Computed values

[HSE] Na2ScAsSe2S2 [#10]: calculated smallest valence-to-conduction band gap at the same k-point = 2.227 eV, mh* (harmonic average over directions) = 0.390 m₀
[LDA] RbIn2TlSe4 [#187]: calculated smallest valence-to-conduction band gap at the same k-point = 0.805 eV
[HSE06+D3] carbon dioxide [#62], started as Pnma: calculated smallest valence-to-conduction band gap at the same k-point = 8.437 eV
[mTASK] C9H7N5 [#2]: calculated smallest valence-to-conduction band gap at the same k-point = 4.724 eV
[WC] AuPbTeF [#129]: calculated smallest valence-to-conduction band gap at the same k-point = 0.766 eV
[LDA (VWN)] Sb2O3 [P21/m]: calculated smallest valence-to-conduction band gap at the same k-point = 2.935 eV; vs lab value: Sb2O3 (orthorhombic, Pccn): optical gap 3.3 eV
[revM11] MgZn3Hg2Te6 [C2], -0.8% biaxial strain in the (001) plane: calculated smallest valence-to-conduction band gap at the same k-point = 5.555 eV
[GW (G0W0 from r2SCAN)] LaScAl2O6 [P-3m1], +1% uniaxial strain along [11-20]: calculated smallest valence-to-conduction band gap at the same k-point = 5.636 eV, median optical excitation energy = 11.31 eV
[HSE] LaAg5Se4 [#12], on the lattice of LaAg5S4: calculated smallest valence-to-conduction band gap at the same k-point = 0.763 eV
[HSE06+D3] C3H5N9 [#2], +2% biaxial strain in the (001) plane, other dimensions held: calculated smallest valence-to-conduction band gap at the same k-point = 4.880 eV, E_strained − E_unstrained = 0.642 meV/atom, mean biaxial stress (tension positive) = 1.013 GPa
[HSE] C24H56BiI9N4 [#2], +1.5% uniaxial strain along [010]: calculated smallest valence-to-conduction band gap at the same k-point = 2.908 eV, mh* (harmonic average over directions) = 2.878 m₀, E_strained − E_unstrained = 0.088 meV/atom; vs lab value: unstrained C24H56BiI9N4 (P-1): optical gap 1.58 eV (absorption onset)
[evGW0@r2SCAN] Mg3Ga2P4 [#15], at 6 GPa: calculated smallest valence-to-conduction band gap at the same k-point = 1.785 eV
[evGW0@r2SCAN] Na2ZnSnSe4 [I-42m], at 2 GPa: calculated smallest valence-to-conduction band gap at the same k-point = 3.294 eV
[mTASK] Ag2HfS2Se [#12]: calculated smallest valence-to-conduction band gap at the same k-point = 2.049 eV
[GGA-PBEsol] SrTiO3 [I4/m], -2% biaxial strain in the (001) plane: calculated smallest valence-to-conduction band gap at the same k-point = 2.837 eV; vs lab value: unstrained SrTiO3 (cubic perovskite, Pm-3m): smallest direct gap 3.77 eV (single crystal, 300 K, spectroscopic ellipsometry)
[HSE] ordered In0.1Ga0.1Al0.8As0.4P0.6 [#6], +0.75% biaxial strain in the (001) plane: calculated smallest valence-to-conduction band gap at the same k-point = 2.128 eV, E_strained − E_unstrained = 1.274 meV/atom, mean biaxial stress (tension positive) = 1.439 GPa
[B3LYP] elemental fluorine [#64]: calculated smallest valence-to-conduction band gap at the same k-point = 6.600 eV
[B3LYP+SOC] Sb2Se2Te [R-3m], +2% uniaxial strain along [0001]: calculated smallest valence-to-conduction band gap at the same k-point = 1.103 eV
[rVV10] C18H8N4O2 [#12], at 4 GPa: calculated smallest valence-to-conduction band gap at the same k-point = 1.276 eV
[HSE06+D3(BJ)] C7H3BrN4 [#4], at 1.5 GPa: calculated smallest valence-to-conduction band gap at the same k-point = 3.809 eV, mh* (harmonic average over directions) = 1.302 m₀
[vdW-DF-cx] Ca3GeO [Imma], +2% uniaxial strain along [100] (remark: doubtful: the gap is so narrow that the bands may be crossed or inverted): calculated smallest valence-to-conduction band gap at the same k-point = 0.052 eV; vs lab value: Ca3GeO (Imma): optical gap 0.8 eV (from a Tauc plot for a direct gap, at room temperature, by diffuse reflectance, on a pressed powder)
[HISS] C4H10N2O4 [#56], +2% biaxial strain in the (010) plane: calculated smallest valence-to-conduction band gap at the same k-point = 7.919 eV
[HSE] Cu6TaVTe8 [#115], +3% biaxial strain in the (110) plane: calculated smallest valence-to-conduction band gap at the same k-point = 1.656 eV, mh* (harmonic average over directions) = 0.444 m₀, E_strained − E_unstrained = 7.368 meV/atom, mean biaxial stress (tension positive) = 1.608 GPa
[DD-RSH-CAM] C4Cl3CoO4Ge [#146], at 1.5 GPa: calculated smallest valence-to-conduction band gap at the same k-point = 7.077 eV